First-principles data

r2SCAN run on tetragonal Ba2 Ir1 O4 (space group I4/mmm), +1.6% biaxial strain in the (100) plane finished: theoretical band gap = 0.00 eV; vs lab value: Ba2 Ir1 O4 (I4/mmm): band gap 0.11 eV (film, 295 K, optical absorption edge)
HSE12 run on tetragonal Au2 Cu1 Sn1 Te4 (space group I-42m) finished: theoretical band gap = 0.00 eV
r2SCAN run on monoclinic Al1 Bi2 Cl1 S4 (space group C2/m), at 1.5 GPa finished: theoretical band gap = 2.12 eV
SCAN0 run on triclinic Al1 Ca2 Cr1 F10 (space group P-1), at 6 GPa finished: theoretical band gap = 7.50 eV
LDA (VWN) run on tetragonal Al4 Pt3 Ru1 (space group P4/mmm) finished: theoretical band gap = 0.00 eV
r2SCAN run on Sc2Al3BN6 (space group R3), +1% biaxial strain in the (0001) plane finished: theoretical band gap = 3.57 eV
HSE06 run on In2F3 (space group C2/m), +1.5% biaxial strain in the (001) plane, other dimensions held finished: theoretical band gap = 2.17 eV
r2SCAN0 run on triclinic Ca1 O5 Ti2 (space group P-1) finished: theoretical band gap = 5.54 eV